Calculated properties

Task: estimate the PET-OMat-S (machine-learned potential) result for Pb2CrSbO6 (C2/m).
Answer: volume 13 Å³ per atom

Q: What does DFT-PBEsol give for ordered In0.5Al0.5N (R-3m) (under an applied pressure of 6 GPa)?
A: The volume is 10 Å³ per atom.

Q: What does DFT-PBEsol give for rock salt HgS?
A: The volume is 20 Å³ per atom.
When HgS (F-43m) is measured, the volume is 25.05 Å³/atom (diffraction).

Task: estimate the r2SCAN+D3(BJ) result for tetragonal SrWO4 (+1.6% uniaxial deformation along [110]).
Answer: volume 15 Å³ per atom

Q: What does DFT (r2SCAN) give for chalcopyrite ZnSiP2?
A: The volume is 19 Å³ per atom.

Q: What does DFT-PBEsol give for MoCo5RhGa (Pmmm)?
A: The volume is 11 Å³ per atom.

Task: estimate the PET-MAD-S 1.6 (machine-learned potential) result for Rb3Sc3Te4Se2 (C2/m).
Answer: volume 32 Å³ per atom

Task: estimate the PET-OMAD-S (machine-learned potential) result for Ti3MoSi2 (Cmmm).
Answer: volume 15 Å³ per atom

Task: estimate the r2SCAN+SOC result for Mo2AlC (R-3m).
Answer: volume 13 Å³ per atom

Q: What does Stillinger-Weber (force field) give for Cd3Hg3S4Se2 (P3m1)?
A: The volume is 26 Å³ per atom.

Q: What does r2SCAN+D3(BJ) give for AlGa3TiO8 (Cm) (at 10 GPa)?
A: The volume is 10 Å³ per atom.

Q: What does DFT (LDA) give for HfAu2Zn (Fm-3m)?
A: The volume is 16 Å³ per atom.

Task: estimate the TM result for ZrPt2Cu (I4/mmm).
Answer: volume 15 Å³ per atom

Q: What does optB88-vdW give for GaAl3P3Sb (Pmm2)?
A: The volume is 23 Å³ per atom.

Q: What does DFT (r2SCAN) give for YRhAu2 (I4/mmm)?
A: The volume is 18 Å³ per atom.

Q: What does DFT (LDA) give for ordered CdS0.5Se0.5 (I41/amd) ((001)-plane biaxial strain: +1.5%)?
A: The volume is 21 Å³ per atom.